Simulation summary

crystal & space group & case & functional & remark & highest phonon wavenumber at q = 0 (without LO–TO splitting) [cm-1] & experimental value \\
\hline
Au2MgSiTe4 & I-4 & - & WC & without LO-TO splitting & 331 & - \\
WSi$_2$C$_3$ & Imm2 & +1.5% uniaxial strain along [001] & r²SCAN & without LO-TO splitting & 771 & - \\
Ni-Cu-Al compound Ni$_2$CuAl$_4$ & I4/mmm & - & PBEsol & without LO-TO splitting & 389 & - \\
NiWO4 & P2/c & - & r²SCAN & not the ground state; without LO-TO splitting & 876 & highest zone-centre phonon = 892 cm⁻¹ (monoclinic wolframite, single crystal, 300 K, polarized Raman scattering) \\
Ti-Cu-Al compound TiCu$_3$Al$_4$ & P4/mmm & - & SevenNet-l3i5 (machine-learned potential) & doubtful: it relaxed to a cell whose proportions differ from the given one's by over 8%; without LO-TO splitting & 314 & - \\
Ti-W-Ir compound TiW$_2$Ir & P4$_2$/mmc & - & PBEsol & without LO-TO splitting & 391 & - \\
Be4ZrTi & Immm & -0.5% biaxial strain in the (001) plane & r²SCAN & without LO-TO splitting & 635 & - \\
Zn7Rh & Fm-3m & - & PET-OMat-S (machine-learned potential) & without LO-TO splitting & 210 & - \\